First-principles data

When GdY2O4Cl in P4/mmm (at 3 GPa) is calculated with PBE, the total magnetic moment per atom is 0.88 μ_B/atom.
When Ni2SSe in P-6m2 (at 4.5 GPa) is calculated with PBEsol, the DOS near EF (about ±0.2 eV) is 0.597 states/eV per atom and the average band velocity magnitude at EF is 3.909 10⁵ m/s.
We ran r²SCAN on rutile germanium dioxide and found that its K0 is 270 GPa. As measured, it has a bulk modulus of 265 GPa (rutile, single crystal, isothermal, K' assumed 4, diamond anvil cell XRD).
We ran PBE on AlGa₂LuO₆ in Cm and found that its V/N is 11.8 Å^3/atom.
We ran PBEsol on MoCrO₆ in P4/n and found that its V/N is 13.0 Å^3/atom.
When Ag2ScAlO4 in P-3m1 is calculated with r²SCAN, the softest optical mode frequency at q = 0 (negative if unstable) is 38.92 cm-1.
We ran HSE06@PBE on HZO (HfZrO₄) in Pc (ε_[001] = +0.75%, uniaxial) and found that its calculated energy gap is 5.72 eV.
We ran r²SCAN on HfGeSi2O8 in P3m1 and found that its V/N is 20.5 Å^3/atom.
We ran PBE+D3(BJ) on AuKH₂O₂ in Pm and found that its calculated energy gap is 0.00 eV.
When RhNiSr₃O₆ in R-3c is calculated with PBE+U, the V/N is 13.7 Å^3/atom.
When Pt₆MoNb in P-6m2 is calculated with PBEsol, the V/N is 15.2 Å^3/atom.
When ThRu3Si2 in P6/mmm is calculated with PBEsol (remark: without LO-TO splitting), the ω_max(Γ) is 439 cm-1.
When AuCoFe in Pmm2 is calculated with r²SCAN, the total magnetic moment per atom is 1.63 μ_B/atom.
When triiron silicide (Fe₃Si) in Fm-3m is calculated with PBE, the DOS near EF (about ±0.2 eV) is 0.853 states/eV per atom, the average band velocity magnitude at EF is 2.088 10⁵ m/s, the spin polarization around the Fermi energy is 14.06 % and the maximum atom-resolved spin moment is 2.476 μ_B. Experiment gives it an ordered moment of 1.2 μB (for Fe).
We ran r2SCAN+rVV10 on TiZrBa₂O₆ in P4/mmm (ε_[001] = +2%, uniaxial) and found that its calculated direct band gap is 2.390 eV.
When GeSiN₂O in P2₁ ((001) in-plane biaxial strain of +2.4%) is calculated with GLLB-SC, the calculated energy gap is 5.72 eV.
When GeSc2TeS3 in Imm2 (+3.6% biaxial strain in the (001) plane) is calculated with LDA, the cell parameter a is 5.524 angstrom, the b lattice parameter is 5.573 angstrom, the lattice constant c is 10.21 angstrom, the crystal density is 4.081 g/cm3, the average distance from each atom to its closest neighbor is 2.474 angstrom and the shortest center-to-vertex distance in the Te coordination polyhedron is 2.795 angstrom.
We ran PBE on FeCoW2O8 in P2 (+1% biaxial strain in the (001) plane) and found that its DOS near EF (about ±0.4 eV) is 0.461 states/eV per atom, its spin polarization around the Fermi energy is -99.70 %, its maximum atom-resolved spin moment is 3.698 μ_B, its energy relative to the unstrained structure is 1.229 meV/atom and its mean in-plane stress (negative in compression) is 2.273 GPa.
We ran PBE on AgLiCl₂ in R-3m (ε = -3% along [0001], all other strain components zero) and found that its calculated direct band gap is 2.962 eV.
We ran MACE-MPA-0+D3(BJ) (machine-learned potential) on Ga₂TeSe in P3m1 (ε_[11-20] = -0.8%, uniaxial) and found that its V/N is 26.8 Å^3/atom.
We ran WC on a sheet of Fe2STe (+2.4% uniaxial strain in its plane, at right angles to a shortest lattice vector) (remark: doubtful) and found that its electron work function is 4.33 eV.
We ran PBEsol on alpha-boron suboxide (ε_[0001] = -1.5%, uniaxial) (remark: doubtful) and found that its hole eff. mass (directional harmonic avg.) is 0.526 m_0.
We ran Tersoff (force field) on wurtzite GaAs in P63mc (+2% biaxial strain in the (10-10) plane) and found that its V/N is 23.2 Å^3/atom. Measurements on unstrained GaAs (F-43m) find a volume of 22.59 Å³/atom (diffraction).
When boron phosphide (BP) in R-3m is calculated with HSE06@PBE, the calculated direct band gap is 3.305 eV. In the lab, BP (F-43m) shows a smallest direct gap of 4.25 eV (film, photo- and electroreflectance).
When potassium antimonide (K₃Sb) in P6₃/mmc (pressure: 1 GPa) is calculated with PET-OMAD-S (machine-learned potential), the V/N is 38.8 Å^3/atom. Experimentally, K3Sb (P63/mmc) at ambient pressure has a volume of 42.02 Å³/atom (diffraction).
We ran SCAN on Al₂SiO₅ in Cmcm (remark: doubtful: it includes the strain energy of another functional's geometry) and found that its ΔEf is -3.20 eV per atom. Measurements on Al2SiO5 (sillimanite, Pnma) find a formation enthalpy of -623.7 kcal/mol (298 K).
We ran PET-MAD-S 1.6+D3(BJ) (machine-learned potential) on Ca2Cl3Br in P3m1 and found that its arithmetic mean of the Voigt and Reuss shear moduli is 10.20 GPa, its Hill Young's modulus EH is 25.76 GPa, its elastic constant C11 is 50.05 GPa, its elastic constant C12 is 11.56 GPa, its elastic constant C13 is 8.77 GPa and its elastic constant C33 is 20.30 GPa.
We ran MACE-MPA-0 (machine-learned potential) on ZnPbSSe in P3m1 and found that its V/N is 28.4 Å^3/atom.
When CdSiAs2 in R3m (-1.2% biaxial strain in the (0001) plane) is calculated with PBE, the DOS near EF (about ±0.2 eV) is 0.304 states/eV per atom.
We ran r²SCAN on Zn₄SnS₅ in R3m (remark: doubtful: it includes the strain energy of another functional's geometry) and found that its ΔEf is -0.83 eV per atom.
We ran PET-OMat-S (machine-learned potential) on Sc2In2GaN5 in R3m (+3% uniaxial strain along [0001], other dimensions held) and found that its energy relative to the unstrained structure is 11.53 meV/atom and its tension-positive uniaxial stress is 10.37 GPa.
We ran PBE on rock-salt cadmium oxide (using the CaO cell parameters) and found that its average distance from each atom to its closest neighbor is 2.420 angstrom and its average distance from the Cd site to its 6 nearest neighbors is 2.420 angstrom.